DFT results

Compound  Symmetry  System  Method  Remark  Result  measured
RbNiVF6  Imma  -  PBE+U  -  volume 15.9 Å³ per atom  -
AlGaNSb  Pm, No. 6  -  PBE  -  volume 18.8 Å³ per atom  -
GeSi<sub>2</sub>O<sub>6</sub>  C222, No. 21  -  r2SCAN  doubtful: it includes the strain energy of another functional's geometry  ΔH<sub>f</sub> -2.58 eV/atom  -
SnCuAg<sub>2</sub>  Pmn2<sub>1</sub>, No. 31  at 10 GPa  SCAN  -  density of states N(E) averaged over approximately E<sub>F</sub> ± 0.2 eV 0.224 states/eV per atom  -
AgIn  P-6m2  -1% biaxial strain in the (11-20) plane  PBEsol  -  volume 19.8 Å³ per atom  -
TaSiCSn  P3m1  -  rev-vdW-DF2  -  ΔH<sub>f</sub> 0.56 eV/atom  -
Nb<sub>3</sub>TiSi<sub>2</sub>C<sub>6</sub>  P3m1, No. 156  -  SCAN  -  density of states N(E) averaged over approximately E<sub>F</sub> ± 0.4 eV 0.261 states/eV per atom  -
GaSc<sub>2</sub>BBi<sub>4</sub>  P3m1, No. 156  -  revPBE  doubtful  density of states N(E) averaged over approximately E<sub>F</sub> ± 0.2 eV 0.131 states/eV per atom  -
MgFe12Cd12Al4  I-43m  -  PBE  -  volume 16.6 Å³ per atom  -
MoWSe<sub>2</sub>Te<sub>2</sub>  P-6m2, No. 187  -  r2SCAN+rVV10  -  effective mass of electrons 0.68 m₀  -
HfGeO<sub>4</sub> (hafnium germanate)  R-3m, No. 166  -  revTPSS  -  volume 10.0 Å³ per atom  HfGeO4 (I41/a): volume 10.34 Å³/atom (diffraction)
Li8S3O  Pm-3m  -  PBEsol  -  effective mass of electrons 0.46 m₀  -